We ran GGA-PBEsol on Ti3Pt2PdZn2Al (space group Amm2, orthorhombic) (remark: without LO-TO splitting) and found that its highest optical phonon frequency at Γ is 345 1/cm. We ran SevenNet-l3i5 (machine-learned potential) on HfZr2C3 (hafnium zirconium carbide) (space group P3m1, trigonal) ((0001) plane strained biaxially by -1.6%) and found that its mean atomic volume is 16.2 Å^3/atom. We ran GGA-PBEsol on Sr3Ca3GeS8 (space group R-3m) and found that its mean atomic volume is 25.1 Å^3/atom. We ran r²SCAN on Ge5Si3C2 (space group R3m) and found that its mean atomic volume is 17.5 Å^3/atom. When AgAlTe2 (space group Pmn21) is calculated with HSEsol, the calculated band gap E_g is 0.56 eV. Experimentally, AgAlTe2 (I-42d) has a band gap of 2.27 eV (300 K, room-temperature measurement quoted from Tell et al.). We ran HSE on Cu2ZnGeS2Se2 (space group Fmm2) and found that its mean atomic volume is 20.4 Å^3/atom. We ran HSEsol on HfAg5 (space group P4/mmm) (+1% biaxial strain in the (001) plane) and found that its calculated band gap E_g is 0.00 eV. We ran PET-OMat-S (machine-learned potential) on Nb3C2As (space group P63/mmc, hexagonal) and found that its C44 is 153.7 GPa, its Poisson's ratio (Hill) is 0.271, its speed of sound (longitudinal, polycrystalline) is 6.982 km/s, its transverse sound velocity v_t of the polycrystalline aggregate is 3.911 km/s and its θ_D from the mean sound velocity is 544.3 K. We ran DFT-LDA on the Hf-Cr-Pt compound Hf2Cr3Pt (space group R-3m, rhombohedral) and found that its density of states N(E) averaged over approximately E_F ± 0.2 eV is 1.208 states/eV per atom. When the Y-Ru-In compound Y3Ru2In (space group P4/mmm, tetragonal) ((110) plane strained biaxially by +1%) is calculated with HSE, the density of states N(E) averaged over approximately E_F ± 0.2 eV is 0.424 states/eV per atom, the E(ε) − E(0) is 1.965 meV per atom and the mean in-plane stress (negative in compression) is 1.338 GPa. We ran r²SCAN on trigonal silver dicyanamide (AgC2N3) (remark: doubtful: two programs disagree under PBEsol) and found that its mean atomic volume is 14.3 Å^3/atom. In experiments on AgC2N3 (Pnma), the volume is 14.53 Å³/atom (diffraction). When Ga4CN2O (space group I-42m, tetragonal) is calculated with MACE-MPA-0 (machine-learned potential), the formation enthalpy is -0.55 eV/atom. We ran TASK on CsCaP (cesium calcium phosphide) (space group P-62m, hexagonal) and found that its harmonic mean of the directional hole effective masses is 1.365 m_e. We ran HISS+SOC on In2SnGeTe4 (space group P2/m, monoclinic) and found that its mean atomic volume is 29.4 Å^3/atom. When Ag2InSnSb2 (space group R3m) is calculated with PET-OMat-S (machine-learned potential), the bulk modulus B is 51 GPa. When the Ba-Sc-Au-Ga compound BaScAu2Ga2 (space group P-3m1, trigonal) is calculated with HISS, the C33 is 110.9 GPa, the C44 is 20.53 GPa, the Poisson's ratio (Hill) is 0.294, the speed of sound (longitudinal, polycrystalline) is 3.686 km/s, the transverse sound velocity v_t of the polycrystalline aggregate is 1.992 km/s and the θ_D from the mean sound velocity is 232.2 K. When Zr3STe3Se2 (space group P1) is calculated with r2SCAN+D3(BJ), the bulk modulus B is 29 GPa. We ran r²SCAN on RbRhTe2 (rubidium rhodium telluride) (space group P-3m1, trigonal) and found that its effective mass of electrons is 0.28 m_e. When the Mn-Pd-Ni compound Mn4Pd3Ni (space group P4/mmm, tetragonal) is calculated with MACE-MPA-0 (machine-learned potential), the arithmetic mean of the Voigt and Reuss shear moduli is 49.04 GPa, the VRH Young's modulus is 132.8 GPa, the C11 is 187.4 GPa, the C12 is 124.8 GPa, the C13 is 143.7 GPa and the C33 is 168.6 GPa. We ran GGA-PBEsol on the W-Ru-Ir-Co compound WRuIrCo (space group Pmmm, orthorhombic) and found that its density of states N(E) averaged over approximately E_F ± 0.2 eV is 0.516 states/eV per atom, its mean magnitude of the group velocity on the Fermi surface is 4.787 10⁵ m/s, its arithmetic mean of the Voigt and Reuss shear moduli is 205.2 GPa, its VRH Young's modulus is 513.3 GPa, its ħω_p (directional average) is 5.283 eV and its orientation-averaged ρλ product is 10.82 10⁻¹⁶ Ω m². When TlTaF6 (thallium tantalum fluoride) (space group Fm-3m, cubic) is calculated with r²SCAN, the calculated band gap E_g is 5.53 eV. When the Mn-Mo compound Mn3Mo (space group Immm, orthorhombic) is calculated with DFT-LDA (remark: doubtful), the density of states N(E) averaged over approximately E_F ± 0.2 eV is 1.785 states/eV per atom, the mean magnitude of the group velocity on the Fermi surface is 1.637 10⁵ m/s, the spin polarization near the Fermi level is 45.55 % and the highest spin moment of any atom is 1.664 Bohr magnetons. We ran r2SCAN0 on ordered Sc0.75In0.25N (space group I4/mmm, tetragonal) (uniaxial [001] strain of -2%) and found that its calculated min. direct gap is 2.769 eV. We ran DFT-LDA on ordered Zr0.25Ti0.75S2 (space group R-3m, rhombohedral) (at p = 6 GPa) and found that its mean atomic volume is 17.3 Å^3/atom.